Calculated properties

Task: estimate the MACE-MPA-0 (machine-learned potential) result for berlinite aluminum phosphate.
Answer: enthalpy of formation -2.83 eV atom⁻¹
In the lab, it shows a formation enthalpy of -1734 kJ/mol (298.15 K, HF solution calorimetry of Juza et al.).

Task: estimate the DFT (PBE) result for clinocervantite (antimony tetroxide) (remark: doubtful: it includes the strain energy of another functional's geometry).
Answer: enthalpy of formation -1.27 eV atom⁻¹
Experiment gives Sb2O4 (cervantite, Pna21) a formation enthalpy of -907.5 kJ/mol (298.15 K).

Task: estimate the rSCAN result for Hf3Ti2MoN6 (space group Pm) (remark: doubtful: it includes the strain energy of another functional's geometry).
Answer: enthalpy of formation -1.73 eV atom⁻¹

Q: What does DFT (PBEsol) give for TaScB<sub>2</sub> (space group Pmn2<sub>1</sub>, no. 31)?
A: The enthalpy of formation is -0.67 eV atom⁻¹.

Q: What does DFT (PBEsol) give for C-type lutetium pyrosilicate?
A: The enthalpy of formation is -3.22 eV atom⁻¹.

Task: estimate the DFT (PBEsol) result for Cu3Au-type Pt<sub>3</sub>Cd.
Answer: enthalpy of formation -0.17 eV atom⁻¹

Task: estimate the DFT-LDA result for PbSi3C3Sn (space group Pm) (remark: doubtful: it includes the strain energy of another functional's geometry).
Answer: enthalpy of formation 0.44 eV atom⁻¹

Task: estimate the PBE+D3(BJ) result for a sheet of HfSSe (space group C2/m) (1 layer).
Answer: enthalpy of formation -1.42 eV atom⁻¹

Task: estimate the DFT-LDA result for Sc3BiO4Se2 (space group Amm2) (remark: doubtful: it includes the strain energy of another functional's geometry).
Answer: enthalpy of formation -2.62 eV atom⁻¹

Task: estimate the SevenNet-0 (machine-learned potential) result for Zn<sub>4</sub>KAsO<sub>3</sub> (space group P-6m2, no. 187).
Answer: enthalpy of formation -0.99 eV atom⁻¹

Task: estimate the DFT-LDA result for NiCoSi<sub>4</sub> (space group R-3m, no. 166).
Answer: enthalpy of formation -0.58 eV atom⁻¹

Q: What does r2SCAN meta-GGA give for ordered TiNiGe<sub>0.5</sub>Si<sub>0.5</sub> (space group Pmn2<sub>1</sub>, no. 31) (remark: doubtful: it includes the strain energy of another functional's geometry)?
A: The enthalpy of formation is -0.79 eV atom⁻¹.